Simulation summary

Task: estimate the r2SCAN+rVV10 result for LiGeSi3As4 (space group Cm).
Answer: volume per atom 24.3 Å^3/atom

Task: estimate the r2SCAN meta-GGA result for antiperovskite Ca₃SbN.
Answer: volume per atom 22.8 Å^3/atom
Experiment gives Ca3SbN (Pm-3m) a volume of 22.87 Å³/atom (diffraction).

Task: estimate the r2SCAN meta-GGA result for Ir5Al4Si2 (space group P-3m1).
Answer: volume per atom 13.9 Å^3/atom

Task: estimate the r2SCAN meta-GGA result for MgTi₄C₃N₂ (space group P3m1, No. 156).
Answer: volume per atom 10.4 Å^3/atom

Q: What does r2SCAN meta-GGA give for Al₈SnO₁₄ (space group C2/m, No. 12)?
A: The volume per atom is 10.0 Å^3/atom.

Task: estimate the r2SCAN+rVV10 result for Ti₁₃Se₁₂S₁₄ (space group P-3m1, No. 164).
Answer: volume per atom 20.4 Å^3/atom

Q: What does r2SCAN meta-GGA give for K₂ZnGeO₄ (space group Pca2₁, No. 29)?
A: The volume per atom is 15.2 Å^3/atom.

Q: What does r2SCAN meta-GGA give for Ho₃CoI₃ (space group P2₁/m, No. 11)?
A: The volume per atom is 31.0 Å^3/atom.